At the GGA-PBE level, Mg$_3$ZnSe$_4$ (No. 166) (+6.75% shear strain between [0001] and [1-100]) shows a theoretical band gap of 0.83 eV.
At the GGA-PBE level, CaBi$_2$O$_4$ (No. 160) shows a theoretical band gap of 1.58 eV.
At the optB86b-vdW level, Mg$_3$Na$_2$P$_2$S (No. 123) shows a theoretical band gap of 0.00 eV.
At the HSE level, rock-salt ScN (Fm-3m) (-1% biaxial strain in the (001) plane) shows a theoretical band gap of 0.87 eV. When unstrained ScN (Fm-3m) is measured, the band gap is 0.9 eV.
According to GGA-PBE, Ca$_3$PCl$_3$ (No. 221) (+1.2% shear strain between [110] and [001]) has a theoretical band gap of 2.07 eV.
According to r2SCAN+rVV10, rhombohedral LiNbO$_3$ (No. 161) has a theoretical band gap of 3.88 eV. In the lab, it shows an optical gap of 3.7 eV (298 K).
At the LDA (VWN) level, NaAgSe (No. 47) (at 15 GPa) shows a theoretical band gap of 0.00 eV.
According to HSE, Gd$_2$O$_3$ (No. 191) has a theoretical band gap of 2.96 eV. Experimentally, Gd2O3 (Ia-3) has a band gap of 5.3 eV (approximate).
According to r²SCAN, GaAlAsP (No. 8) (-1.5% uniaxial strain along [100]) has a theoretical band gap of 1.64 eV.
At the HSE level, tausonite (SrTiO$_3$) (+3% biaxial strain in the (001) plane, other dimensions held) shows a theoretical band gap of 3.09 eV. In the lab, unstrained SrTiO3 (Pm-3m) shows a band gap of 3.2 eV (bulk).
According to r2SCAN+D3(BJ), AsSI (No. 62) (-2% biaxial strain in the (001) plane) has a theoretical band gap of 1.52 eV.
At the AM05 level, YAlO$_3$ (No. 167) shows a theoretical band gap of 5.07 eV.
At the GGA-PBE level, CaCrO4 (I41/amd) shows a theoretical band gap of 2.24 eV.
At the HSE06@PBE level, Ga$_3$AlO$_6$ (No. 8) (-2.25% biaxial strain in the (010) plane, other dimensions held) shows a theoretical band gap of 4.94 eV. Measurements on Al0.5Ga1.5O3 (alloy, monoclinic beta, C2/m) find a band gap of 5.15 eV (film, XPS energy loss onset).
At the GGA-PBE level, Pb$_2$SbF (No. 123) (on the lattice of Ba2SbF) shows a theoretical band gap of 0.00 eV.
According to GGA-PBEsol, Ba3ZrTi2O9 (Cmm2) (+1.6% biaxial strain in the (100) plane, other dimensions held) has a theoretical band gap of 2.07 eV.